formula & space group & case & method & computed E$_{gap}$ [eV] & experimental value \\
\hline
tetragonal Ag$_{2}$CaGeO$_{4}$ & I$\bar{4}$2m, No. 121 & uniaxial strain ε = +1.6% along [100] & PBE0@PBE & 2.67 & - \\
Pb4SnS3Te2 & I4mm & - & r2SCAN & 0.15 & - \\
HfNb3Si4 & Pmmm & at 12 GPa & LDA (VWN) & 0.00 & - \\
magnesium metagermanate ilmenite & - & under an applied pressure of 2.5 GPa & HSE06@PBE & 5.99 & MgGeO3 (Pbca) at ambient pressure: optical gap 5.68 eV (polycrystal, 295 K, diffuse reflectance) \\
trigonal HfSiC$_{2}$ & P3m1, No. 156 & - & HSE06 & 1.91 & - \\
trigonal Ge$_{2}$PbC$_{3}$ & P3m1, No. 156 & uniaxial ε_[0001] = -2.25%, ε$_{⊥}$ = 0 & PBEsol & 0.00 & - \\
α-tin monoxide & P4/nmm, No. 129 & - & PBE+D3 & 0.00 & band gap 0.7 eV \\
HfZrO4 & Pc & -0.5% biaxial strain in the (001) plane & r2SCAN & 4.52 & - \\
monoclinic Pb$_{2}$GeSi$_{5}$ & Cm, No. 8 & - & LDA & 0.00 & - \\
rhombohedral AlBiO$_{3}$ & R3m, No. 160 & -1% equibiaxial strain in (0001) & PBE & 2.55 & - \\
orthorhombic Ta$_{2}$C$_{3}$ & Pnma, No. 62 & in the unit cell of Ta$_{2}$N$_{3}$ & LAK & 0.00 & - \\
cubic potassium aluminate & - & in the unit cell of RbAlO$_{2}$ & PBE+SOC & 2.98 & - \\
orthorhombic lead(II) oxide & Pmn2$_{1}$, No. 31 & in the unit cell of SnO & r2SCAN0 & 3.40 & unstrained PbO (α-PbO litharge, tetragonal, P4/nmm): band gap 1.92 eV \\
tetragonal Ni$_{2}$Co$_{2}$FeAl$_{3}$ & I4mm, No. 107 & uniaxial strain ε = +1.6% along [100] & PBE & 0.00 & - \\
monoclinic Al$_{2}$Ga$_{2}$P$_{3}$As & Pm, No. 6 & - & GW (G0W0@PBE) & 1.87 & - \\
cubic SiC$_{7}$ & P$\bar{4}$3m, No. 215 & - & PBEsol & 2.53 & - \\